DFT results

r²SCAN predicts that a 2D slab of 1T-HfSe₂ (1 layer) has a VBM depth below vacuum of 5.82 eV.

LDA gives a sheet of orthorhombic GeS (space group Pnma) (1 layer) a VBM depth below vacuum of 5.25 eV. Measurements on GeS (orthorhombic (GeS-type, Pnma)) find an ionisation energy of 5.7 eV (photoemission).

PBE predicts that the (100) surface plane of PtNi₆ (space group C2/m) (15.0 Å film) has an electronic density of states near the Fermi level (within about 0.2 eV) of 1.626 states/eV per atom, a spin polarization around the Fermi energy of -76.29 % and a maximum site-projected spin moment of 0.747 μ_B.

r2SCAN+rVV10 gives a 2D slab of Sb₄Se₃S₃ (space group P2/m) (2 layers) an electron affinity of 4.93 eV.

PBE predicts that HfGeSi₂O₈ (space group C2) has a computed largest spacing between adjacent energy levels near the Fermi level of 2.459 eV and a computed HOMO-LUMO energy gap ΔE_HL of 2.459 eV.

WC predicts that a 2D slab of TaMoSe₄ has an electron work function of 5.60 eV.

PBEsol predicts that Cd₃ZnTe₄ (space group Cm) has a shortest interatomic distance d_min of 2.646 Å.

LDA predicts that a neutral lithium vacancy in Li₂Ca (space group Fd3̄m) (24-atom cell) has an electronic density of states near the Fermi level (within about 0.4 eV) of 0.784 states/eV per atom.

PBEsol predicts that the (11-20) surface of MgHgZn3S5 (space group R3m) (3.9 Å film) has a computed band gap of 2.40 eV.

HSE06@PBE predicts that the (110) surface plane of zinc-blende AlAs (space group F4̄3m) (10.1 Å film) has an electron affinity of 4.25 eV. In the lab, AlAs (zincblende, F-43m) shows an electron affinity of 3.51 eV (298 K).

r²SCAN gives fergusonite YNbO₄ (space group C2/c) a B_0 of 151 GPa.

WC predicts that a thin film exposing the (010) face of LaYO₃ (about 8 Å thick (on the ordered crystal's own axes)) has a VBM depth below vacuum of 4.12 eV.